{"compound": "monoclinic TaNb2Mo3", "space_group": "P2/m, no. 10", "method": "HSEsol", "calculated band gap [eV]": 0.00}
{"compound": "tetragonal AlNb2GaSb2", "space_group": "P-4m2, no. 115", "method": "DFT-PBEsol", "bulk modulus [GPa]": 128}
{"compound": "Mn2CoZn", "space_group": "P4mm", "system": "+0.75% biaxial strain in the (100) plane", "method": "PBEsol+DMFT", "calculated band gap [eV]": 0.00}
{"compound": "trigonal MgPbSe2", "space_group": "P-3m1, no. 164", "method": "DFT-r2SCAN", "formation energy [eV per atom]": -0.99}
{"compound": "Sr3SiO5", "space_group": "P-43m", "system": "on the lattice of Ba3SiO5", "method": "M05", "calculated smallest direct gap [eV]": 5.176}
{"compound": "monoclinic Sn2TeSe6", "space_group": "C2/m, no. 12", "method": "r²SCAN+rVV10", "lowest optical phonon at the zone centre (negative if imaginary) [cm⁻¹]": 46.34}
{"compound": "orthorhombic Mo2CSi", "space_group": "Pmn21, no. 31", "method": "BLYP", "calculated band gap [eV]": 0.00}
{"compound": "tetragonal TiRhCu2", "space_group": "I4/mmm, no. 139", "method": "MACE-MPA-0 (machine-learned potential)", "remark": "without LO-TO splitting", "highest zone-center phonon frequency [cm⁻¹]": 260}
{"compound": "TaS2", "space_group": "R-3m", "system": "-0.8% biaxial strain in the (0001) plane", "method": "r²SCAN+D3(BJ)", "remark": "without LO-TO splitting", "highest zone-center phonon frequency [cm⁻¹]": 387, "measured": "unstrained TaS2 (2H, P63/mmc): highest zone-centre phonon 400 cm⁻¹ (Raman spectroscopy)"}
{"compound": "monoclinic In2C3", "space_group": "C2/m, no. 12", "method": "DFT-PBEsol", "lowest optical phonon at the zone centre (negative if imaginary) [cm⁻¹]": -53.72}
{"compound": "tetragonal Al2TeSe4", "space_group": "I4/m, no. 87", "system": "biaxially strained by +1% in the (001) plane", "method": "PET-MAD-S 1.6 (machine-learned potential)", "mean lattice thermal conductivity at 300 K [W/(m K)]": 4.104, "lattice thermal conductivity across the c axis at 300 K [W/(m K)]": 3.536, "lattice thermal conductivity along the c axis at 300 K [W/(m K)]": 5.241, "mean lattice thermal conductivity at 300 K with a single isotope of each element [W/(m K)]": 4.200}
{"compound": "α-iron disilicide", "method": "rVV10", "lowest optical phonon at the zone centre (negative if imaginary) [cm⁻¹]": 224.7}
{"compound": "triclinic Zn5CdS2Se4", "space_group": "P1, no. 1", "method": "MACE-MPA-0 (machine-learned potential)", "lowest optical phonon at the zone centre (negative if imaginary) [cm⁻¹]": 52.30}
{"compound": "half-Heusler TaIrGe", "method": "DFT-PBEsol", "mean electron effective mass [electron masses]": 0.26}
{"compound": "orthorhombic ordered Zr0.5Hf0.5N", "space_group": "Pmmn, no. 59", "method": "PET-OMAD-S (machine-learned potential)", "bulk modulus [GPa]": 255}
{"compound": "BaPdO3", "space_group": "Pm-3m", "method": "DFT (LDA)", "density of states within about 0.2 eV of the Fermi level [states/eV per atom]": 1.143}
{"compound": "rhombohedral Y2LuAlO6", "space_group": "R-3, no. 148", "system": "biaxially strained by -2% in the (10-10) plane", "method": "r²SCAN0+SOC", "calculated band gap [eV]": 6.89}
{"compound": "tetragonal HfAl2Mn3", "space_group": "P4/mmm, no. 123", "method": "r²SCAN+rVV10", "density of states within about 0.2 eV of the Fermi level [states/eV per atom]": 0.609, "spin polarisation near the Fermi level [%]": -31.19, "largest spin moment on one atom [μB]": 3.421}
{"compound": "cubic Ti2NbCu", "space_group": "Fm-3m, no. 225", "method": "DFT-PBEsol", "lowest optical phonon at the zone centre (negative if imaginary) [cm⁻¹]": 181.3, "electron-phonon coupling constant λ": 0.469, "electrons' mean free path at 300 K [nm]": 3.103}
{"compound": "tetragonal Ti2Ag", "space_group": "I4/mmm, no. 139", "system": "-0.5% [001] uniaxial strain", "method": "HSE12s", "volume [Å³ per atom]": 17.1}
{"compound": "tetragonal Be2CuAlTe4", "space_group": "I-42m, no. 121", "method": "DFT (LDA)", "volume [Å³ per atom]": 23.9}
{"compound": "tetragonal ordered Mg0.5Hg0.5S", "space_group": "I41/amd, no. 141", "method": "PET-OMAD-S (machine-learned potential)", "formation energy [eV per atom]": -0.75}
{"compound": "CdZn2Se3", "space_group": "P3m1", "system": "at 3 GPa", "method": "PET-OMAD-S (machine-learned potential)", "remark": "without LO-TO splitting", "highest zone-center phonon frequency [cm⁻¹]": 241}
{"compound": "rhombohedral Ca2RhPt3", "space_group": "R-3m, no. 166", "method": "DFT-r2SCAN", "lowest optical phonon at the zone centre (negative if imaginary) [cm⁻¹]": 79.38}